DFT results

Formula  Symmetry  Case  Theory  Remark  Result  measured
alpha-Sn  Fd-3m  -3% uniaxial strain along [110], other dimensions held  GFN1-xTB (tight binding)  -  elastic strain energy 8.767 meV atom⁻¹; applied uniaxial stress (σ > 0 for tension) -2.774 GPa  -
MgAg2SnTe4  I-4  -  HISS+SOC  -  calculated band gap Eg 1.26 eV  -
CsO4Br  I4_1/amd  -  sX-LDA  -  calculated band gap Eg 6.38 eV  -
LuCuOS  Cmme  -  SevenNet-0 (machine-learned potential)  without LO-TO splitting  ω_max(Γ) 574 cm⁻¹  -
ZnHgO2  R-3m  -  DD-RSH-CAM  -  calculated band gap Eg 3.05 eV  -
zinc iodide  P-3m1  using the ZnAt2 cell parameters  HSE06+D3  -  calculated band gap Eg 3.05 eV  unstrained ZnI2 (I41/acd): band gap 4.75 eV
SrHfCu4Al2  P-6m2  using the CaHfCu4Al2 cell parameters  r²SCAN  -  mean nearest-neighbour distance 2.556 Å; average nearest-neighbor distance at the 8-coordinate Sr site 2.977 Å  -
TiW5Si4  P4/mmm  -  HSEsol  -  cell volume per atom 14.2 A^3/atom  -
VCrIr3Mn3  P-6m2  +2% [11-20] uniaxial strain, lateral dimensions fixed  SevenNet-l3i5 (machine-learned potential)  -  elastic strain energy 3.804 meV atom⁻¹; applied uniaxial stress (σ > 0 for tension) 4.493 GPa  -
TaRuSi  Cmcm  -  MACE-MPA-0 (machine-learned potential)  -  polycrystalline shear modulus in the Voigt-Reuss-Hill approximation 89.79 GPa; Young's modulus (Voigt–Reuss–Hill average) 240.6 GPa; isotropic Poisson ratio (VRH) 0.340; vL (polycrystal) 5.684 km/s; shear sound speed (polycrystalline) 2.800 km/s; Debye temperature ΘD from the average sound velocity 379.6 K  TaRuSi (orthorhombic TiFeSi type, Ima2): Debye temperature 296 K (ceramic, calorimetric, low-temperature specific heat)
MgZn5S4Te2  Cm  -  PBEsol  -  polycrystalline shear modulus in the Voigt-Reuss-Hill approximation 26.02 GPa; Young's modulus (Voigt–Reuss–Hill average) 68.51 GPa; isotropic Poisson ratio (VRH) 0.317; vL (polycrystal) 4.632 km/s; shear sound speed (polycrystalline) 2.400 km/s  -
Pd10CdIn  C2/m  -  TPSS  doubtful  DOS within ~0.4 eV of EF 0.934 states/eV per atom  -
barium zincate  P3_121  uniaxial strain ε = -3.6% along [0001]  PBEsol+D3(BJ)  -  calculated band gap Eg 2.44 eV  -
YNiHgGe2  I-4m2  using the YNiHgSi2 cell parameters  LDA  -  DOS within ~0.2 eV of EF 0.231 states/eV per atom  -
Sc9Hf2Zr  Immm  -  PBEsol  -  cell volume per atom 22.7 A^3/atom  -
MgBeZn2Te4  R3m  -0.8% (10-10) biaxial strain  PBEsol  without LO-TO splitting  ω_max(Γ) 474 cm⁻¹  -
ScNi4Cd  F-43m  -  PBEsol  -  cell volume per atom 13.0 A^3/atom  -
Cd5Ag  P4/mmm  -  HSE06  -  calculated band gap Eg 0.00 eV  -
CuPb2As3  Cc  +1.5% (010) biaxial strain  HISS+SOC  -  DOS within ~0.4 eV of EF 0.109 states/eV per atom  -
PbZnTe2  P-4m2  -  EV93  -  average high-frequency dielectric constant 8.904; orientationally averaged refractive index in the long-wavelength limit 2.984  -
BaMgAu2Zn2  P-3m1  on the lattice of BaMgAu2Al2  r²SCAN  -  phonon contribution to the basal-plane electrical resistivity at 300 K 15.79 μΩ·cm; dimensionless electron–phonon coupling λel-ph 0.602; electronic MFP λe (T = 300 K) 6.012 nm  -
MgZnSe2  Pmc2_1  -  HSE06  -  cell volume per atom 24.7 A^3/atom  -
VNb3  Fm-3m  using the TiNb3 cell parameters  TPSS  -  DOS within ~0.2 eV of EF 1.663 states/eV per atom; Fermi-surface average of vF 4.249 10⁵ m/s  -
InAl4As2Sb3  Cm  uniaxial strain ε = -2% along [010]  r²SCAN  without LO-TO splitting  ω_max(Γ) 348 cm⁻¹  -
PtNiCu6  P4/mmm  -  PBEsol  -  bulk modulus 191 GPa  -
LiGaSe2  I-42d  -  SevenNet-0 (machine-learned potential)  -  elastic constant C44 21.53 GPa; highest phonon frequency at q = 0 for the cell used in the calculation 280.4 cm⁻¹; isotropic Poisson ratio (VRH) 0.300; vL (polycrystal) 3.579 km/s; shear sound speed (polycrystalline) 1.914 km/s; Debye temperature ΘD from the average sound velocity 219.9 K  -
InGa2Al2Sb5  I-4m2  -  HSE06  -  cell volume per atom 30.3 A^3/atom  -
tetragonal barium tungstate  -  -  HSE06  without LO-TO splitting  ω_max(Γ) 959 cm⁻¹  highest zone-centre phonon 926 cm⁻¹ (scheelite, single crystal, 300 K, Raman scattering)
MgZn3Se2Te2  P3m1  -  GW (G0W0 from HSE06)  -  calculated band gap Eg 1.95 eV  -
LaYGa2Al2  P-3m1  -  rev-vdW-DF2  doubtful: it includes the strain energy of another functional's geometry  heat of formation -0.61 eV per atom  -
PtPd2Ga  Fmmm  -  PET-MAD-S 1.6 (machine-learned potential)  -  heat of formation -0.51 eV per atom  -
Zr2AgIn  Cmmm  -  SG4  -  cell volume per atom 20.2 A^3/atom  -